Computed values

r²SCAN run on AlCo3Sc2 (10-12) in P63/mmc, no. 194 finished: WF = 3.35 eV
r2SCAN+U run on La23GdCu7MnO48 in Cm finished: shear modulus G = 53 GPa, elastic modulus (E) = 141 GPa
r²SCAN run on RuSeS in P213 finished: shear modulus G = 115 GPa, elastic modulus (E) = 281 GPa
HSE run on In12FeGdSe21 in P1, no. 1 finished: calculated E_gap = 1.40 eV
r²SCAN run on SrIn2O4 in Fd-3m finished: atomic volume = 15.2 Å^3/atom [experiment: SrIn2O4 (Pnma): volume 13.10 Å³/atom (diffraction)]
r²SCAN run on TiBa3O5 in P4/nmm, no. 129 finished: atomic volume = 17.8 Å^3/atom
r2SCAN+rVV10 run on Cu7Fr in C2/m, no. 12 finished: net spin moment = 0.00 Bohr magnetons per atom
r2SCAN+U run on Na3Dy4Cu24BeO32 in R3 finished: formation enthalpy = -1.38 eV/atom
r2SCAN+rVV10, against HSE06's band edges run on boron nitride (BN) in P3m1, no. 156, carbon-on-nitrogen substitution finished: acceptor ionisation energy (EA − EV) = 1.28 eV, deepest-level depth for C = 1.28 eV
r²SCAN run on Nb2Mo7C6O2N2 in P-3m1 finished: atomic volume = 10.7 Å^3/atom
r²SCAN run on Al5Ge in Cmmm, no. 65 finished: mean E_vac for a set of vacancies = 0.25 eV
r²SCAN run on Pb4GeS5 in P1, no spin finished: atomic volume = 26.3 Å^3/atom
GGA-PBEsol run on HfRe in Fd-3m, (111) surface finished: WF = 3.22 eV
r2SCAN+rVV10 run on HfSrAs2 in R-3m, no. 166 finished: formation enthalpy = -1.34 eV/atom
r2SCAN+rVV10 run on LiTlCd2Te4 in I-42m, neutral Cd vacancy, Cd-rich finished: formation energy = 2.84 eV
r²SCAN run on Cd3C2O6 in P-1, no. 2 finished: formation enthalpy = -1.26 eV/atom
r²SCAN run on MnLiN in P4/mmm, no. 123 finished: formation enthalpy = -0.36 eV/atom
GGA-PBEsol run on La4TlKO4Te3 in I4mm, no. 107 finished: formation enthalpy = -2.46 eV/atom
r²SCAN run on GaCo3Fe2 (11-20) in P-3m1, no. 164 finished: surface energy γ = 2.43 J m⁻²
r²SCAN run on BiSn2Pt3Hf2Lu (101) in I-4m2, no. 119 (remark: may be polar) finished: surface energy γ = 1.66 J m⁻²
r2SCAN+rVV10 run on AlZn12Mg3OF31 in Cm, no. 8 finished: self-trapping energy EST of a hole = 1.52 eV, position of the hole polaron level relative to the valence band edge = 3.08 eV
r2SCAN+rVV10 run on Ga8Li19C48 in P-3m1, no. 164 finished: flatness of the Wulff construction = 8.37, surface area fraction of the dominant form on the equilibrium crystal shape = 82 %, area-weighted mean surface energy from the Wulff construction = 0.58 J m⁻², sphericity (Wulff construction) = 0.48
r2SCAN+rVV10 run on BeZn3S4 (102) in I-42m, no. 121 finished: ionization potential = 6.44 eV
r²SCAN run on Ti2Y2Ge2N in I4/mmm, no. 139 finished: maximum local magnetic moment = 0.51 μ_B, spontaneous magnetization = 0.12 T, Fermi-level spin polarization magnitude = 1 %, ferromagnetic stabilization energy relative to the lowest competing magnetic order = 23.3 meV per magnetic atom
r2SCAN+rVV10 run on DyNaS2 in R-3m, no. 166 finished: D_calc = 4.67 g cm⁻³, signed distance to the hull of all other phases (positive above) = -142 meV per atom
r²SCAN run on Au4YLi2 in I4/mmm, no. 139 finished: formation enthalpy = -0.69 eV/atom
HSE run on Hf6Sc2Ba9O23F2 in I4/mmm, no. 139 finished: calculated E_gap = 5.13 eV
r²SCAN run on Cs2SiI6 in Fm-3m, (211) surface finished: surface energy γ = 0.10 J m⁻²
r2SCAN+rVV10 run on TcSn5Cd5Ag12SiTe12Se12 in C2, no. 5 finished: net spin moment = 0.00 Bohr magnetons per atom
r2SCAN+rVV10, without spin-orbit coupling, averaged at 300 K, over all directions run on KSrBiB2O6 in P21/m, no. 11 finished: ⟨mh*⟩ = 1.83 mₑ
r²SCAN run on Sr23SiO24 in Cm, no. 8 finished: formation enthalpy = -2.90 eV/atom
HSE run on Ba16TiOsW6O40 in Cm finished: calculated SOC-corrected band gap = 1.98 eV, signed distance to the hull of all other phases (positive above) = 11 meV per atom